Calculated properties

crystal, symmetry, case, experiment, theory, result
Cd3S2Se(11-20), #156, d_slab = 8.5 Å, -, DFT (PBE), ionization potential 5.90 eV
orthorhombic BaBr2, Pnma, -, formation enthalpy -757.2 kJ/mol (quoted from a thermochemical compilation), r2SCAN meta-GGA, formation energy -2.67 eV per atom